Simulation summary

r²SCAN+rVV10 run on rhombohedral Sr₂BiCl (R3̄m, No. 166) finished: heat of formation = -1.72 eV per atom
r²SCAN run on trirutile-type Li₂TiF₆ finished: electronic contribution to the dielectric constant = 2.39
anisotropic Eliashberg theory in PBEsol run on Ir2ZnB2 (I4/mmm) finished: anisotropic Eliashberg T_c = 0.0 K
r²SCAN run on cubic AcH₂ (Fm3̄m, No. 225) finished: total magnetic moment per atom = 0.00 Bohr magnetons per atom
r²SCAN run on rhombohedral Na₂Mg(CO₃)₂ (R3̄, No. 148) finished: bulk modulus = 76 GPa, shear modulus = 41 GPa, modulus of elasticity = 105 GPa [experimental value: bulk modulus = 68.6 GPa (single crystal, synchrotron single-crystal XRD in a diamond-anvil cell)]
r²SCAN run on scheelite-type BaMoO4 (I41/a) finished: ρ_calc = 4.91 g/cm3, energy above the lowest-energy combination of other phases = -116 meV/atom, cohesive energy = 5.93 eV per atom [experimental value: density = 4.975 g/cm³ (298 K)]
r²SCAN, of the electrons alone run on tetragonal Tl₂BeSiTe₄ (I4̄2m, No. 121) finished: Δn = 0.076, refractive index (RI) = 3.312
r²SCAN+rVV10 run on orthorhombic Rb₂AgTaS₄ (Fddd, No. 70) finished: shear modulus = 10 GPa, modulus of elasticity = 25 GPa
r²SCAN run on rhombohedral Th₂CN (R3̄m, No. 166) finished: heat of formation = -1.10 eV per atom
PBEsol run on trigonal K₂SiF₆ (P3̄m1, No. 164) finished: total magnetic moment per atom = 0.00 Bohr magnetons per atom
r²SCAN run on LaAgCdP2 (P3m1) finished: ρ_calc = 6.21 g/cm3, energy above the lowest-energy combination of other phases = -22 meV/atom, cohesive energy = 3.77 eV per atom
r²SCAN run on half-Heusler LiAlGe finished: ρ_calc = 3.33 g/cm3, energy above the lowest-energy combination of other phases = -153 meV/atom, cohesive energy = 3.37 eV per atom
r²SCAN run on tetragonal Rh₂ZnB₂ (I4/mmm, No. 139) finished: heat of formation = -0.36 eV per atom
AMSET (r²SCAN's bands fitted to HSE06's, with spin-orbit coupling) run on Li2MgSiS4 (Pmn21) finished: AMSET-calculated hole mobility μ_h at room temperature = 8.4 cm²/Vs, AMSET-calculated p-type power factor maximized over carrier concentration at room temperature = 7.3 μW/(cm K²), p-type Seebeck coefficient S (10¹⁹ cm⁻³, 300 K, AMSET) = 417 μV/K, AMSET-predicted p-type electrical conductivity at a carrier density of 10¹⁹ cm⁻³ and T = 300 K = 9 S/cm, peak p-type ZT at room temperature with an assumed lattice thermal conductivity = 0.19, AMSET hole mobility along the second-best axis at room temperature = 4 cm²/Vs
r²SCAN run on MgZrF6 (Fm-3m) finished: calculated band gap E_g = 7.60 eV
r²SCAN run on tetragonal Ta₄NiSi (P4/mcc, No. 124) finished: signed spin polarisation of the current (majority +, minority −) = 0.0 %, lowest Drude plasma frequency in any crystal direction = 2.08 eV, largest plasma energy ħω_p along any direction = 3.20 eV, ρλ = 20.3 10⁻¹⁶ Ω m², best-axis resistivity scaling figure of merit ρ_0 × λ = 13.9 10⁻¹⁶ Ω m², product of bulk resistivity and mean free path along the least favourable axis = 26.5 10⁻¹⁶ Ω m²